DFT results

DFT (PBEsol) run on half-Heusler MnNiSb (space group F-43m) finished: total magnetic moment per atom = 1.33 μB per atom [measured: saturation moment per atom = 1.34 μB (polycrystal, 5 K, SQUID magnetometry)]
vdW-DF3-opt2 run on graphite (C) (space group P63/mmc) finished: lattice parameter a = 2.463 Å, c = 6.601 Å [measured: a = 2.46, c = 6.67 Å (graphite)]
vdW-DF-cx run on cerium monosilicide (space group Pnma) finished: enthalpy of formation = -0.63 eV atom⁻¹
MS2 run on B27-titanium monoboride finished: V/N = 10.5 Å³/atom [measured: volume = 10.67 Å³/atom (diffraction)]
OFR2 run on face-centered cubic palladium finished: longitudinal wave velocity vl = 4.66 km s⁻¹, shear-wave speed = 2.04 km s⁻¹, Debye characteristic temperature = 276 K [measured: longitudinal speed of sound = 4.54 km/s (fcc, 293 K), transverse speed of sound = 1.958 km/s (298 K, quasi-isotropic), Debye temperature = 274 K (bulk value)]
vdW-DF3-opt2 run on calcium subnitride (space group R-3m) finished: incompressibility = 37 GPa [measured: bulk modulus = 48.9 GPa (powder, synchrotron XRD in a diamond anvil cell without pressure medium)]
rVV10 run on tetragonal FeTe (space group P4/nmm) finished: m_spin(Fe) = 2.28 μB [measured: ordered moment = 2 μB (for Fe, approximate value, slight excess Fe, neutron diffraction)]
PBE+U run on barium manganese trioxide (space group P63mc) finished: enthalpy of formation = -2.40 eV atom⁻¹
r²SCANh run on cadmium selenochromite spinel finished: m_spin(Cr) = 3.01 μB
OFR2 run on L12 CrPt3 finished: V/N = 14.5 Å³/atom [measured: volume = 14.52 Å³/atom (diffraction)]
BLYP run on zinc-blende aluminum monophosphide (space group F-43m) (remark: of the electrons alone, at long wavelengths) finished: n = 2.81, birefringence Δn = 0.000 [measured: refractive index = 3.1 (zincblende)]
BEEF-vdW run on lanthanum iron oxide perovskite (space group Pnma) (remark: in its own antiferromagnetic order) finished: total magnetic moment per atom = 0.00 μB per atom [measured: saturation moment per atom = 0.0088 μB (orthorhombic perovskite, single crystal, in a saturating field, weak ferromagnetic moment of canted antiferromagnet)]
PBE0 run on zircon-type yttrium chromate(V) finished: computed energy band gap = 3.02 eV
r²SCAN+rVV10 run on BaZnP2O7 (space group P-1) finished: lattice parameter a = 5.295 Å, b-axis lattice constant = 7.243 Å, c = 7.554 Å, angle between the b and c axes = 102.44 deg, lattice parameter β = 92.19 deg, lattice angle γ = 94.08 deg
RPBE run on hafnium indium carbide MAX phase finished: lattice parameter a = 3.349 Å, c = 15.004 Å [measured: a = 3.31 Å (powder, X-ray diffraction)]
revPBE run on BaLa2ZnO5 (space group I4/mcm) finished: total (electronic + ionic) dielectric constant = 50.5 [measured: static permittivity = 20.3 (ceramic, at microwave frequency)]